Computed values

At the AM05 level, B19 TiAu [No. 51] shows a volume of 16 Å³ per atom. Measurements on TiAu (Pm-3m) find a volume of 17.23 Å³/atom (diffraction).
At the DFT-PBEsol level, 4H-SiC shows a volume of 10 Å³ per atom. As measured, SiC (24-layer polytype, R3m) has a volume of 10.37 Å³/atom (diffraction).